Cu₄HfY (P4/mmm, #123), silver at the copper position (10-fold site), with 3.12% silver by DFT-PBEsol => mean density of states in a window of roughly ±0.4 eV centred on E_F 0.403 states/eV per atom
YLuO3 (R3c), (11-20) surface, 5.7 Å film by DFT-HSE06 => nearest-neighbor distance averaged over all atoms 2.174 Å, geometric slab thickness excluding atomic radii 4.598 Å, separation of the closest pair of atoms 2.102 Å
F₃Na (R3̄m, #166) by DFT-HSE06 => average volume per atom 15.5 A^3/atom
CGe₄ (R3̄m, #166) by DFT-HSE06 => mean density of states in a window of roughly ±0.2 eV centred on E_F 0.049 states/eV per atom
CdS₂Se₁₀Zn₁₁ (P1, #1), dopants on nearby sites by DFT-r2SCAN (remark: doubtful: the reference from which the result counts may be unsound) => pair interaction energy (negative = attractive) -0.043 eV
Fe₂RbTe₃ (Cmcm, #63), neutral rubidium vacancy, 24-atom simulation cell by TM => mean density of states in a window of roughly ±0.4 eV centred on E_F 0.547 states/eV per atom, M_tot per cell 0.001 μB, maximum atom-resolved spin moment 2.442 μB
copper(II) titanate (P1̄, #2), fluorine at the oxygen position (site 3 of 3), 1/18 substitution by N12 => computed maximum gap around the Fermi energy 1.346 eV, computed ε(lowest unoccupied) − ε(highest occupied) 0.000 eV
Ba₂LaO₆Ru (P1̄, #2) by PBE0 (remark: not the ground state) => computed maximum gap around the Fermi energy 2.970 eV, computed ε(lowest unoccupied) − ε(highest occupied) 2.970 eV, maximum atom-resolved spin moment 1.890 μB [measured: ordered moment = 1.96 μB (powder, for Ru, neutron diffraction)]
(001)-oriented HfNiSc surface (Pnma, #62), 3.8 Å thick film by DFT-HSE06 => mean density of states in a window of roughly ±0.2 eV centred on E_F 0.959 states/eV per atom
InGa2AlP2As2 (Fmm2) by DFT-HSE06 => mass density 4.482 g/cm^3, nearest-neighbor distance averaged over all atoms 2.419 Å, a 8.009 Å, b 8.029 Å, length of lattice vector c 11.36 Å, average distance from Ga to its 4 nearest neighbors 2.429 Å
K₂PtSb₂ (Cmcm, #63) by DFT-HSE06 => computed electronic band gap 1.09 eV
(110)-oriented PtRh₂V₃ surface (P4/mmm, #123), 5.7 Å thick film by optB88-vdW => mean density of states in a window of roughly ±0.2 eV centred on E_F 1.226 states/eV per atom